DFT results

Task: estimate the PET-OMAD-S (machine-learned potential) result for rhombohedral potassium niobate (under biaxial strain of +1.6% in the (0001) plane, other dimensions fixed) (remark: without LO-TO splitting).
Answer: highest optical phonon frequency at Γ 556 1/cm
As measured, unstrained KNbO3 (R3m) has a highest zone-centre phonon of 600 cm⁻¹ (A1(TO) frequency).

Task: estimate the rVV10 result for WTaSe4 [P-3m1].
Answer: wavenumber of the lowest-lying optical phonon at the Brillouin zone centre (negative if imaginary) 12.40 1/cm

Q: What does revPBE give for Ag [R-3m] (remark: doubtful: it includes the strain energy of another functional's geometry)?
A: The total-energy difference E − E_P63/mmc is 0.73 meV per atom.

Task: estimate the GLLB-SC result for TiZrHfSiO8 [No. 119] (biaxially strained by +1.6% in the (001) plane).
Answer: calculated lowest direct band-gap energy E_dir 6.254 eV

Task: estimate the GGA-PBEsol result for a 2D form of PtSnTe4.
Answer: WF 4.73 eV

Task: estimate the GGA-PBE result for Ti6BSi2 [No. 189] (biaxially strained by +1% in the (0001) plane).
Answer: density of states N(E) averaged over approximately E_F ± 0.2 eV 0.649 states/eV per atom, strain energy per atom 2.505 meV per atom and mean in-plane stress σ_∥ (positive = tensile) 2.805 GPa

Q: What does PET-OMat-S (machine-learned potential) give for NaGeI3 [No. 160]?
A: The V/N is 47.6 Å3/atom.

Q: What does GGA-PBE give for SrCuSb [P63/mmc] (+2% uniaxial strain along [0001])?
A: The V/N is 27.0 Å3/atom.